Calculated properties

With BEEF-vdW, we obtain for TiMn in P4/nmm, No. 129 (remark: doubtful: it relaxed to a cell whose proportions differ from the given one's by over 8%) a heat of formation of -0.06 eV per atom.

Calculations on Mo3Co4Ni5 in P4/mmm with r2SCAN meta-GGA yield an atomic volume of 11.5 Å^3/atom.

With r2SCAN meta-GGA, we obtain for TiPt7 in I4/mmm, No. 139 a lattice parameter along the a axis of 3.933 Å, a c lattice constant of 15.75 Å, a mass density of 19.27 g/cm³ and a mean nearest-neighbour distance of 2.743 Å.

With DFT (PBEsol), we obtain for ZrAl2N in Cmmm, No. 65 (in the unit cell of ZrTi2N) a N(E) within ~0.2 eV of EF of 0.547 states/eV per atom and an average band velocity magnitude at EF of 4.678 10⁵ m/s.

Calculations on paramelaconite (Cu4O3) (biaxially strained by -1.6% in the (110) plane) with r2SCAN meta-GGA (remark: doubtful: the average over energy may be far from the value at the Fermi level itself, and can even change the other way) yield a N(E) within ~0.4 eV of EF of 0.173 states/eV per atom and a DOS spin polarization near EF of -6.10 %.

With DFT (PBEsol), we obtain for LaTaO4 in I41/a (remark: doubtful) a direction-averaged hole mass mh (harmonic mean) of 2.225 mₑ.

With PET-OMat-S (machine-learned potential), we obtain for MnIr4CuGa2 in P4/mmm, No. 123 an atomic volume of 13.8 Å^3/atom.

Calculations on La2Pd4GaAl3 in P-4m2, No. 115 with DFT (PBEsol) yield a heat of formation of -0.84 eV per atom.

With PET-OMAD-S (machine-learned potential), we obtain for rhombohedral CdTiO3 an atomic volume of 11.7 Å^3/atom. As measured, CdTiO3 (R-3) has a volume of 11.85 Å³/atom (diffraction).

With r2SCAN meta-GGA, we obtain for Ag2NiCu2Al5 in Cm, No. 8 a N(E) within ~0.2 eV of EF of 0.221 states/eV per atom.

With PET-OMat-S (machine-learned potential), we obtain for TiTaNb2W4 in C2/m, No. 12 a heat of formation of -0.02 eV per atom.

With mBEEF, we obtain for LaPtGaSi in Cmcm, No. 63 a N(E) within ~0.2 eV of EF of 0.422 states/eV per atom.

With PET-OMAD-S (machine-learned potential), we obtain for Ge3Si2C in P3m1 a lowest ω_opt(Γ) (< 0 if imaginary) of 44.97 cm^-1.

Calculations on MgHf3N in Pm-3m, No. 221 with r2SCAN meta-GGA yield a Poisson's ratio νH in the Hill approximation of 0.307, a polycrystalline longitudinal sound velocity of 4.654 km/s, a transverse sound velocity vt of the polycrystalline aggregate of 2.456 km/s and a θD from elastic constants of 314.7 K.

With PET-OMAD-S (machine-learned potential), we obtain for SiSn in P63mc, No. 186 (biaxially strained by +1% in the (0001) plane) a lowest ω_opt(Γ) (< 0 if imaginary) of 47.66 cm^-1.

With PET-OMat-S (machine-learned potential), we obtain for Pb2STe in Pmc21, No. 26 an atomic volume of 38.3 Å^3/atom.

Calculations on Sr3Al2Sn4 in C2/m with DFT-LDA yield a N(E) within ~0.2 eV of EF of 0.145 states/eV per atom.

Calculations on La4SbAs2Te in P2/m, No. 10 with HSE06 hybrid DFT yield a calculated E_gap of 0.00 eV.

With DFT-LDA, we obtain for Hf4Mn in Ibam, No. 72 (biaxially strained by +1% in the (001) plane) (remark: doubtful: the smearing may have much effect on the result) a N(E) within ~0.2 eV of EF of 1.352 states/eV per atom and a highest spin magnetic moment among all atomic sites of 0.001 μ_B.

With DFT (PBEsol), we obtain for GeO2 in Pbca, No. 61 a heat of formation of -1.73 eV per atom. As measured, GeO2 (quartz type, P3121) has a formation enthalpy of -131.7 kcal/mol, or -1.904 eV/atom.

With r2SCAN meta-GGA, we obtain for Ba3MgFe2O9 in P-3m1 (remark: doubtful) a direction-averaged hole mass mh (harmonic mean) of 1.404 mₑ.

Calculations on LaNiSb in P63/mmc, No. 194 ((10-10) in-plane biaxial strain of +3.6%, no out-of-plane cell relaxation) with PBEsol+DMFT yield a largest persistent d-electron local moment in the paramagnet of 0.068 μ_B, a max. d-shell μ_inst of 0.972 μ_B and a quasi-particle mass in units of the bare band mass of 1.190.

Calculations on Fe3CoPd4 in C2/m, No. 12 with MACE-MPA-0 (machine-learned potential) yield an atomic volume of 13.9 Å^3/atom.

Calculations on MoRhCu4 in F-43m, No. 216 with HSE06 hybrid DFT yield a calculated E_gap of 0.00 eV.

With PET-OMat-S (machine-learned potential), we obtain for CoNi2InSb in P3m1 a C44 of 52.11 GPa, a Poisson's ratio νH in the Hill approximation of 0.327, a polycrystalline longitudinal sound velocity of 4.675 km/s, a transverse sound velocity vt of the polycrystalline aggregate of 2.370 km/s and a θD from elastic constants of 315.8 K.

With optB88-vdW, we obtain for wolframite-type NiMoO4 a highest spin magnetic moment among all atomic sites of 1.492 μ_B. In experiments on NiMoO4 (C2/m), the ordered moment is 1.62 μB (for Ni, 1.5 K, neutron powder diffraction).

Calculations on Mn6Co7 in R-3m, No. 166 with MEAM (force field) yield an incompressibility of 169 GPa.

With TASK, we obtain for LiICl2 in P63/mmc, No. 194 (pressurized to 2 GPa) an E_onset (α = 10 μm⁻¹) of 4.234 eV, a R(589 nm) of 11.55 %, a real refractive index (589 nm) of 2.030, a k at 589 nm of 0.016, a real refractive index (193 nm) of 0.965 and a k at 193 nm of 0.418.

With HSE06 hybrid DFT, we obtain for In2ScB2N5 in R3m, No. 160 a calculated min. direct gap of 1.937 eV.

With r2SCAN meta-GGA, we obtain for Ti5Co6Cu in Immm, No. 71 (uniaxial strain ε = +1.5% along [001]) a d_max from Ti to its first coordination shell of 3.028 Å and a mean strain normal to the load axis of -0.602 %.

Calculations on MoCu3S4 in Ima2 with SevenNet-0 (machine-learned potential) (remark: doubtful: it relaxed to a cell whose proportions differ from the given one's by over 8%) yield a highest zone-center phonon frequency of the computed cell of 394.4 cm^-1 and a total-energy difference E − E(ordered P-43m) of 208.0 meV atom⁻¹.

Calculations on MgZrF6 in P4/mmm, No. 123 (biaxially strained by +2.4% in the (001) plane) with OFR2 yield an atomic volume of 17.2 Å^3/atom.